r²SCAN run on theta-dinickel silicide in P63/mmc, No. 194 finished: volume = 10.7 Å³ per atom [observed: volume 10.22 Å³/atom (diffraction)]
r2SCAN+D3(BJ) run on CH3Cl3Sn in Pnma, No. 62, at 3 GPa finished: volume = 16.0 Å³ per atom [observed: CH3Cl3Sn (Pnma) at ambient pressure: volume 20.38 Å³/atom (293 K, diffraction)]
SevenNet-0 (machine-learned potential) run on Hf3ZrNi4Ga2Sb2 in C2, +1.2% uniaxial strain along [001] finished: volume = 18.2 Å³ per atom
HSE06 run on Pt2NiSi3 in R3m, No. 160, -2% biaxial strain in the (11-20) plane finished: volume = 15.0 Å³ per atom
r²SCAN run on Cs3SeO4F in I4/mcm, No. 140 finished: volume = 22.5 Å³ per atom
LDA run on Tl2CuNiCl6 in P-3m1, No. 164 (remark: doubtful) finished: volume = 21.1 Å³ per atom
MACE-MPA-0 (machine-learned potential) run on Pd3Co in P63/mmc, No. 194, +0.75% biaxial strain in the (0001) plane finished: volume = 14.7 Å³ per atom
r²SCAN run on SrFe2Se6 in P-31m, No. 162 (remark: doubtful) finished: volume = 24.4 Å³ per atom
MACE-MPA-0 (machine-learned potential) run on ordered Y3Sc0.5Ga0.5N4 in P2/m, No. 10, -3% biaxial strain in the (001) plane finished: volume = 13.2 Å³ per atom
PBEsol run on NaGaTe2 in P-4m2, No. 115, -1% biaxial strain in the (001) plane finished: volume = 33.3 Å³ per atom
r²SCAN run on Sr6FeCoC8 in P-1, No. 2 (remark: doubtful) finished: volume = 18.2 Å³ per atom
r²SCAN run on ordered Al0.8In0.2P0.4Sb0.6 in Imm2, No. 44, -0.75% uniaxial strain along [001] finished: volume = 26.5 Å³ per atom
r²SCAN run on Pb4SnSe2Te3 in R3m, No. 160, at 2 GPa finished: volume = 30.9 Å³ per atom
PBEsol run on Au2In2Bi in P-3m1 finished: volume = 24.5 Å³ per atom
PBEsol run on Mn4Fe2GeSi in P-4m2, -1.2% biaxial strain in the (001) plane (remark: doubtful) finished: volume = 10.8 Å³ per atom
r²SCAN run on Cu4In3Sn3 in P3m1, No. 156 finished: volume = 20.1 Å³ per atom
r²SCAN run on TlAgMnSnI6 in R3, No. 146 finished: volume = 38.1 Å³ per atom
PBEsol run on Pd8Sn2Bi in C2/m, -0.8% uniaxial strain along [100] finished: volume = 16.5 Å³ per atom
HSE06 run on MoSbF6 in R-3 (remark: doubtful: it relaxed to a cell whose proportions differ from the given one's by over 8%) finished: volume = 18.1 Å³ per atom
r²SCAN run on MgZn3S3Se in Cm finished: volume = 21.0 Å³ per atom
GFN1-xTB (tight binding) run on ordered In0.4Ga0.6P0.8As0.2 in Cm, No. 8, -1% uniaxial strain along [100] finished: volume = 23.7 Å³ per atom
PBEsol+U run on BaAgAl3 in I4mm, No. 107 finished: volume = 22.8 Å³ per atom
HSE06 run on β-trigermanium tetranitride finished: volume = 12.3 Å³ per atom
r2SCAN+rVV10 run on V6MnCo in Amm2, No. 38 finished: volume = 12.1 Å³ per atom
PBEsol run on Ag2TlNbO4 in I-42m, No. 121 finished: volume = 16.2 Å³ per atom
PBEsol run on UIr2Si2 in P4/nmm (remark: not the ground state) finished: volume = 16.1 Å³ per atom [observed: volume 16.25 Å³/atom (diffraction)]
SevenNet-l3i5 (machine-learned potential) run on TiCoCu in I4mm, No. 107 finished: volume = 12.7 Å³ per atom
LDA run on ordered AgCl0.5I0.5 in P3m1, No. 156 finished: volume = 28.0 Å³ per atom
r2SCAN+rVV10 run on ZrPt2Se5Te in Cm, No. 8 finished: volume = 24.4 Å³ per atom
LDA run on cesium sodium scandium chloride double perovskite in Fm-3m, No. 225 finished: volume = 26.4 Å³ per atom
mBEEF run on CoCu in Pm-3m, No. 221 (remark: doubtful: the cell isn't fully relaxed) finished: volume = 11.1 Å³ per atom
PET-OMAD-S (machine-learned potential) run on pyrite-type GeN2, -0.5% biaxial strain in the (001) plane finished: volume = 8.5 Å³ per atom